formula  symmetry  case  theory  remark  result  experiment
ordered ZnS₀.₆₂₅Se₀.₃₇₅  P3m1  uniaxial strain ε = +2% along [1-100]  r²SCAN  -  mean transverse strain -0.549 %  -
Sr₃Fe₂O₅Br₂  I4/mmm  +1.5% equibiaxial strain in (001)  HSE  not the ground state  net magnetic moment 0.8 μB/atom  -
ordered In₀.₂₅Ga₀.₃₇₅Al₀.₃₇₅N  Pm  -  r²SCAN  -  lattice constant a 5.605 Å; lattice constant b 3.238 Å; lattice constant c 10.61 Å; density 5.451 g/cm³; mean distance to the nearest neighbour 1.931 Å; β of the conventional cell 90.02 °  -
ordered Zr₀.₅Ti₀.₅O₂  I-4m2  -0.8% equibiaxial strain in (001)  GGA-PBE  without LO-TO splitting  highest zone-center phonon frequency 652 cm-1  unstrained Zr0.5Ti0.5O2 (zirconium titanate, Zr/Ti disordered, Pbcn): highest zone-centre phonon = 790 cm⁻¹ (powder, Raman spectroscopy)
W₂MoTi₃Si₃  I4mm  -  GGA-PBEsol  -  formation energy -0.3 eV/atom  -
TiTaNbN3  Imm2  +1.2% biaxial strain in the (010) plane  SevenNet-0 (machine-learned potential)  -  volume 11 Å³/atom  -
CoNi₃Si₈  R-3m  uniaxial strain ε = +2% along [100]  r2SCAN+rVV10  -  calculated band gap 0.0 eV  -
CaSO4  F-43m  +2% uniaxial strain along [111]  PET-MAD-S 1.6 (machine-learned potential)  -  volume 25 Å³/atom  unstrained CaSO4 (Cmcm): volume = 12.73 Å³/atom (diffraction)
SnSe2  Ibam  -  HSE06@PBE  -  calculated band gap 1.7 eV  SnSe2 (P-3m1): band gap = 1.0 eV (n-type)
chalcopyrite CuInSe₂  I-42d  -  PBE0+D3(BJ)  -  calculated band gap 1.2 eV  band gap = 1.0 eV (chalcopyrite, 298 K)
24R-ZnS  R3m  -  RPBE+U  -  calculated smallest direct gap 2.691 eV  ZnS (sphalerite, F-43m): band gap = 3.6 eV
Al8AsP3Sb4  R3m  +2% uniaxial strain along [11-20]  SevenNet-0 (machine-learned potential)  -  volume 25 Å³/atom  -